First-principles data

zircon-type VTbO4 by BLYP => elastic stiffness constant C33 282 GPa, elastic stiffness constant C44 43.7 GPa, elastic stiffness constant C66 18.7 GPa; vs measured: C66 = 13.1 GPa
beta-Mg2Si by B3LYP => elastic stiffness constant C33 124 GPa, elastic stiffness constant C44 47.4 GPa, elastic stiffness constant C66 47.4 GPa; vs measured: C44 = 46.4 GPa
Be2SiO4 (R-3) by r2SCAN+rVV10 => elastic stiffness constant C33 407 GPa, elastic stiffness constant C44 91.0 GPa, elastic stiffness constant C66 95.9 GPa; vs measured: C33 = 391 GPa (phenacite, single crystal, 298 K), C44 = 91.4 GPa
Bi12GeO20 (I23) by PBE+D3 => elastic stiffness constant C33 122 GPa, elastic stiffness constant C44 26.5 GPa, elastic stiffness constant C66 26.5 GPa; vs measured: C44 = 24.9 GPa (cubic, single crystal, 298 K)
tiemannite (HgSe) by B3LYP => elastic stiffness constant C33 54.1 GPa, elastic stiffness constant C44 23.1 GPa, elastic stiffness constant C66 23.1 GPa; vs measured: C44 = 22 GPa (at 300 K, by pulse-echo sound-velocity measurements)
rock-salt YbSe (Fm-3m) by BEEF-vdW => elastic stiffness constant C33 111 GPa, elastic stiffness constant C44 27.3 GPa, elastic stiffness constant C66 27.3 GPa
rock-salt EuS (Fm-3m) by vdW-DF3-opt2 => elastic stiffness constant C33 159 GPa, elastic stiffness constant C44 28.8 GPa, elastic stiffness constant C66 28.8 GPa; vs measured: C44 = 27 GPa (ultrasonic velocity)
α-Sr3P2O8 (R-3m) by BEEF-vdW => elastic stiffness constant C33 155 GPa, elastic stiffness constant C44 34.0 GPa, elastic stiffness constant C66 36.9 GPa
cubic BaZrO3 (Pm-3m) by revTPSS => elastic stiffness constant C33 316 GPa, elastic stiffness constant C44 86.0 GPa, elastic stiffness constant C66 86.0 GPa
hexagonal GaCr2C (P6_3/mmc) by HSE06 => elastic stiffness constant C33 239 GPa, elastic stiffness constant C44 89.8 GPa, elastic stiffness constant C66 94.8 GPa
half-Heusler BiPdLa by BLYP => elastic stiffness constant C33 99.9 GPa, elastic stiffness constant C44 23.6 GPa, elastic stiffness constant C66 23.6 GPa
monoclinic LiN3 (C2/m) by PBE+D3 => elastic stiffness constant C33 156 GPa, elastic stiffness constant C44 2.7 GPa, elastic stiffness constant C66 20.3 GPa
cubic perovskite CaRbF3 by r2SCAN+rVV10 => elastic stiffness constant C33 129 GPa, elastic stiffness constant C44 21.0 GPa, elastic stiffness constant C66 21.0 GPa
rock-salt YbAs by PBE => elastic stiffness constant C33 143 GPa, elastic stiffness constant C44 16.2 GPa, elastic stiffness constant C66 16.2 GPa; vs measured: C44 = 47 GPa (NaCl structure, single crystal, Brillouin scattering)
pyrochlore Ti2Yb2O7 by RPBE => elastic stiffness constant C33 289 GPa, elastic stiffness constant C44 78.0 GPa, elastic stiffness constant C66 78.0 GPa
face-centered cubic Ir by PBE+D3 => elastic stiffness constant C33 629 GPa, elastic stiffness constant C44 281 GPa, elastic stiffness constant C66 281 GPa; vs measured: C44 = 256 GPa (single crystal, 300 K)